Computed values

TiNbB3 (170) surface [Cmcm] by DFT-r2SCAN -> workfunction 4.60 eV
TiGeTe6 [C2/m], non-spin-polarized by r2SCAN+rVV10 -> V/N 29.8 Å3/atom
Zn3InGaO6 [R3m] by DFT-r2SCAN -> hydrogenic donor binding energy 34.5 meV, effective Bohr radius of a hydrogenic donor 20.4 angstrom, static permittivity εs in the screened Coulomb potential of a point charge 10.2
KCu2VS4 [Ama2] by DFT-HSE06 -> formation energy per atom -0.93 eV atom⁻¹
M'-lutetium orthotantalate by DFT-r2SCAN -> total magnetic moment per atom 0.00 μB per atom
HfTa3C2 [P-3m1] by DFT-r2SCAN -> particle elongation (Gibbs–Wulff construction) 1, equilibrium morphology flatness 1.029, fractional area of the dominant set of symmetry-equivalent faces on the Wulff polyhedron 72 %, weighted surface energy of the Wulff shape 2.60 J/m², energy of formation for a particle 5 nanometres in size -0.374 eV atom⁻¹, sphericity of the equilibrium crystal shape 0.88
AgHgPO4 [Fdd2], N atom occupying an O lattice site by r2SCAN, against HSE06's band edges -> ionisation energy of the defect's deepest level with respect to the closer band edge 0.69 eV, acceptor transition level of the dopant relative to the valence-band maximum 1.18 eV
NbW4 (111) surface [C2/m] by DFT-r2SCAN -> surface formation energy 3.28 J/m²
HfSn3O8 [P2] by DFT-r2SCAN -> calculated bandgap energy 3.03 eV
Sr10O(PO4)6 [P-6] by DFT-HSE06 -> formation energy per atom -3.00 eV atom⁻¹
Cu2ZnSiTe2Se2 [C2] by DFT-HSE06 -> V/N 24.2 Å3/atom
Cu2MgGeSe4 [I-42m] by the study of doping limits (r2SCAN+rVV10, against HSE06's band edges) -> E_CBM − E_pin for n-type doping 0.589 eV, p-type doping limit above the VBM 0.06 eV
In4SbS3 [I4/mmm] by r2SCAN+rVV10 -> calculated density 6.00 g cm⁻³, energy relative to the most stable decomposition products 104 meV atom⁻¹, crystal binding energy relative to isolated atoms 3.30 eV atom⁻¹, N(EF) 0.35 per eV per atom
MgHg2Se2S [Cmc21], Li in an interstitial position by r2SCAN+rVV10 (remark: may include the filling of a band) -> binding energy (BE) of one additional Li atom 0.81 eV, insertion voltage for a single Li atom 0.81 V
Hg3BeTe4 [I-42m] by r2SCAN+rVV10 -> V/N 31.0 Å3/atom
ordered Sn0.5Ge0.5Te [Pm] by r2SCAN+rVV10 -> formation energy per atom -0.14 eV atom⁻¹
Fe2Co4GaSi [P4/mmm] by DFT-r2SCAN -> shear modulus of elasticity 115 GPa, Young modulus 292 GPa
GaSiSe [R-3m] by DFT-r2SCAN -> bulk modulus B 29 GPa
tellurium disulfide (TeS2) [R-3m] by optB86b-vdW -> formation energy per atom 0.03 eV atom⁻¹
ThGe (001) surface [Pnma] by DFT-r2SCAN -> surface formation energy 1.01 J/m²
BaNi2Sb2 [C2/m] by r2SCAN+rVV10 -> shear modulus of elasticity 29 GPa, Young modulus 74 GPa
inverse Heusler Mn2RuSi by DFT-r2SCAN -> V/N 12.2 Å3/atom
BiO2 [C2/c] by the study of doping limits (r2SCAN, against HSE06's band edges) -> E_CBM − E_pin for n-type doping -0.17 eV, p-type doping limit above the VBM 0.84 eV
rhombohedral copper(I) ferrite by r2SCAN+U -> bulk modulus B 159 GPa [lab value: bulk modulus = 156 GPa (3-layer polytype, powder, high-pressure XRD to 10 GPa)]
Na2AuBi [Cmcm] by DFT-r2SCAN -> calculated density 7.08 g cm⁻³, energy relative to the most stable decomposition products -35 meV atom⁻¹, crystal binding energy relative to isolated atoms 2.41 eV atom⁻¹
NaSrFeF6 [P212121] by DFT-PBEsol -> formation energy per atom -2.90 eV atom⁻¹
Mn2SiO4 [Pnma] by r2SCAN+U+rVV10 -> particle elongation (Gibbs–Wulff construction) 1.04, equilibrium morphology flatness 1.22, fractional area of the dominant set of symmetry-equivalent faces on the Wulff polyhedron 20 %, weighted surface energy of the Wulff shape 1.24 J/m², energy of formation for a particle 5 nanometres in size -2.403 eV atom⁻¹, sphericity of the equilibrium crystal shape 0.94
YSb3Se6 [P21/m], Se self-interstitial by r2SCAN+rVV10, against HSE06's band edges -> donor transition level below the conduction band minimum 0.82 eV, energy of the defect's acceptor level (E_VBM = 0) 0.44 eV, ionisation energy of the defect's deepest level with respect to the closer band edge 0.44 eV
calcium metagermanate wollastonite, Pb atom occupying a Ge lattice site by r2SCAN, against HSE06's band edges -> donor transition level below the conduction band minimum 4.38 eV, energy of the defect's acceptor level (E_VBM = 0) 3.71 eV, ionisation energy of the defect's deepest level with respect to the closer band edge 1.71 eV
silicon monotelluride (SiTe) [Cmc21], (010) face by r2SCAN+rVV10 -> surface formation energy 0.16 J/m²
Nb2Co [I4/mcm] by DFT-r2SCAN -> formation energy per atom -0.09 eV atom⁻¹
Y4Sb3Se [Cmmm] by DFT-r2SCAN -> V/N 28.5 Å3/atom